Simulation summary

Formula & Symmetry & System & Functional & Volume [Å³/atom] & lab value \\
\hline
Li2CdSnS4 & Pmn21 & +1.5% biaxial strain in the (010) plane & DFT-PBE & 23.8 & unstrained Li2CdSnS4 (Pmn21): volume = 22.48 Å³/atom (296 K, diffraction) \\